First-principles data

Formula	Symmetry	System	Functional	Result	measured
B2 C1 O5	C2	non-spin-polarized	DFT-PBE	mean atomic volume 11.4 Å3/atom	-
Al1 Li2 Os2 Ta3	Pn-3m	-	DFT-PBE	D_calc 13.05 g/cm3; decomposition energy ΔE_d (compound minus competing phases) 105 meV atom⁻¹; atomisation energy per atom 6.20 eV/atom; DOS at the Fermi level 0.60 per eV per atom	-
Gd1 In1 Rh1	P-62m	-	DFT-r2SCAN	magnetic moment 0.00 μ_B/atom	-
Cl6 O7	C2	-	r2SCAN+D4	formation energy per atom 0.14 eV/atom	-
K2NaBiO4	P2/c	-	DFT-PBE	formation energy per atom -1.31 eV/atom	-
Au1 Pd2 Rb1 S4	Cmmm	-	r2SCAN+rVV10	formation energy per atom -0.49 eV/atom	-
KSbF6	Ia-3	-	G0W0 from r2SCAN (with r2SCAN's spin-orbit coupling added)	calculated lowest direct energy gap at the G0W0 level including spin–orbit interaction 10.79 eV; calculated difference between the direct and fundamental band gaps (G0W0+SOC) 0.08 eV	-
O2 Re1	Fm-3m	non-spin-polarized	DFT-PBE	mean atomic volume 9.8 Å3/atom	O2 Re1 (Pbcn): volume = 10.41 Å³/atom (diffraction)
BiBr3	C2/m	-	vdW-DF-cx	calculated VBM–CBM gap 2.70 eV	-
Cl6 Cs2 Lu1 Rb1	Fm-3m	-	DFT-HSE06	calculated VBM–CBM gap 6.35 eV	-
RhIrO4	P21/c	-	PBEsol, quasi-harmonic to first order	direction-averaged linear CTE at 300 K from PBEsol 3.8 ×10⁻⁶ K⁻¹; DFT-PBEsol average linear TEC in the range 300–1000 K 5.4 ×10⁻⁶ K⁻¹; mode-averaged Grüneisen parameter at 300 K calculated with the PBEsol functional 1.08; thermal pressure coefficient αK_T at 300 K (PBEsol) 3.03 MPa/K	-
SrBi2O4	P4/mmm	-	r2SCAN+rVV10	mean atomic volume 20.8 Å3/atom	-